Calculated properties

Experiment gives Sr2Nb2O7 (Cmc21) a = 3.933, b = 26.726, c = 5.683 Å (on the paper's own axes) and a density of 5.206 g/cm³ (from XRD lattice parameters). GGA-PBEsol gives layered perovskite Sr2Nb2O7 (Cmc21) a lattice constant a of 3.952 Å, a b-axis lattice constant of 26.87 Å, a unit cell dimension c of 5.689 Å, a calculated density of 5.201 g/cm^3 and a mean nearest-neighbour distance of 2.013 Å.
r²SCAN gives TiNiGe (Pnma) an atomic volume of 13.7 A^3/atom.
GGA-PBEsol gives Ni2Ti2N3F3 (R3) a largest local magnetic moment (spin contribution) of 0.000 μ_B.
r²SCAN predicts that KIn2CSb (P4mm) (+3% biaxial strain in the (001) plane) has a density of electronic states g(E) within roughly 0.2 eV on either side of the Fermi level of 0.329 states/eV per atom and a half-trace of the in-plane stress tensor (compression negative) of 2.130 GPa.
GGA-PBE predicts that NbFe2Al (Fm-3m) (with the lattice vectors of VFe2Al) has a Hill shear modulus of 167.5 GPa, a VRH-averaged elastic modulus E of 429.3 GPa, a C11 of 548.1 GPa, a C12 of 217.3 GPa, a C44 of 168.9 GPa and a largest local magnetic moment (spin contribution) of 0.000 μ_B.
rigid-ion Morse (force field) gives Ba2ZrTiO6 (P4mm) (-3% biaxial strain in the (110) plane, other dimensions held) (remark: doubtful) a strain energy per atom of 34.52 meV/atom and a half-trace of the in-plane stress tensor (compression negative) of -14.66 GPa.
GGA-PBE predicts that Ti3Fe5B2 (P4/mbm) has a formation energy from the elements of -0.49 eV per atom.
HSE predicts that a freestanding sheet of Zr2P2ClBr (remark: doubtful: the step to a band edge, which was taken from another method's bands, may not hold here) has an E_vac − E_CBM of 3.63 eV.
PBE+D3(BJ) gives Nb2WMoSe8 (Pmm2) (-2.25% strain applied along the [001] axis) an atomic volume of 20.1 A^3/atom.
GGA-PBE gives HfZrN (Cmmm) (-2.4% biaxial strain parallel to (100), zero out-of-plane strain) a Fermi-level density of states of 0.459 states/eV per atom and a half-trace of the in-plane stress tensor (compression negative) of -12.43 GPa.
MACE-MPA-0 (machine-learned potential) gives GaAlO3 (Cm) ((100) in-plane biaxial strain of -0.75%) a strain energy per atom of 0.972 meV/atom and a half-trace of the in-plane stress tensor (compression negative) of -2.013 GPa.
PET-MAD-S 1.6 (machine-learned potential) gives HfZrN2 (P-6m2) (-3% uniaxial strain along [0001]) an atomic volume of 11.6 A^3/atom.
PW91 gives LaAlO3 (P3m1) a directional harmonic mean hole mass ⟨1/mh*⟩⁻¹ of 1.153 m_e.
GGA-PBEsol predicts that Cd4SSeTe2 (Pmm2) (remark: doubtful) has a density of electronic states g(E) within roughly 0.2 eV on either side of the Fermi level of 0.236 states/eV per atom.
r²SCAN predicts that CdFe2O4 (I41/amd) (+3% [110]/[001] shear strain) has a magnetization M of 0.00 μB per atom.
PET-OMat-S (machine-learned potential) gives FePt2Ni (P4/mmm) an atomic volume of 13.2 A^3/atom.
HSE06+D3(BJ) predicts that a freestanding sheet of ScAsSe2Te (with the lattice vectors of ScSbSe2Te) has a calculated VBM–CBM gap of 0.59 eV.
GGA-PBEsol gives PbCaHfSnO6 (F-43m) a lattice constant a of 8.132 Å, a calculated density of 7.910 g/cm^3 and a mean nearest-neighbour distance of 2.201 Å.
GGA-PBE predicts that HfTiSi2 (P21/m) (+3.38% [010]/[100] shear strain) has a density of electronic states g(E) within roughly 0.2 eV on either side of the Fermi level of 0.286 states/eV per atom, a strain energy per atom of 4.830 meV/atom and a shear stress τ of 2.801 GPa.
PET-OMAD-S (machine-learned potential) gives Li4Au2GePb (R3m) (remark: without LO-TO splitting) a highest-frequency Γ mode without LO–TO splitting of 361 1/cm.
HSE06@PBE predicts that a freestanding sheet of In2PBr has an E_vac − E_CBM of 5.20 eV.
GGA-PBEsol gives FeCoB (Fmmm) ((100) in-plane biaxial strain of -0.8%) a density of electronic states g(E) within roughly 0.2 eV on either side of the Fermi level of 0.846 states/eV per atom, a spin polarisation in the vicinity of the Fermi level of -23.39 %, a largest local magnetic moment (spin contribution) of 1.746 μ_B, a strain energy per atom of 1.909 meV/atom and a half-trace of the in-plane stress tensor (compression negative) of -4.128 GPa.
DFT-LDA predicts that tetrataenite (FeNi) (remark: doubtful: it includes the strain energy of another functional's geometry) has an E − E(CsCl-type) of -177.6 meV/atom.
SCAN gives full-Heusler CrRu2Al (Fm-3m) (remark: not the ground state; doubtful: it includes the strain energy of another functional's geometry) a formation energy from the elements of -0.48 eV per atom.
EAM (force field) predicts that PdAu (R-3m) ((0001) in-plane biaxial strain of -1%) has an atomic volume of 15.7 A^3/atom.
GGA-PBEsol predicts that a sheet of VHf2S6 has a magnetization M of 0.11 μB per atom.
When Sb2SeTe2 (R-3m) is measured, the volume is 30.32 Å³/atom (302 K, diffraction). PBE+D3(BJ) gives Sb2SeTe2 (Cm) an atomic volume of 29.2 A^3/atom.
GGA-PBEsol gives Ta2MoGa (Fm-3m) (with the lattice vectors of Ta2MoHg) a Fermi-level density of states of 1.530 states/eV per atom.
LAK gives In3Al3N4As2 (P3m1) (+1.5% biaxial strain parallel to (0001), zero out-of-plane strain) a density of electronic states g(E) within roughly 0.4 eV on either side of the Fermi level of 0.044 states/eV per atom.
GGA-PBE predicts that Ti2CN (P3m1) (-1.2% uniaxial strain along [0001]) has a mean lateral strain ε_lat of 0.265 %.
rev-vdW-DF2 predicts that BiSbTe4 (P-6m2) has a formation energy from the elements of 0.06 eV per atom.
WC gives Ba3ZrTi2O9 (P4/mmm) ((001) in-plane biaxial strain of -1.2%) a calculated VBM–CBM gap of 1.80 eV.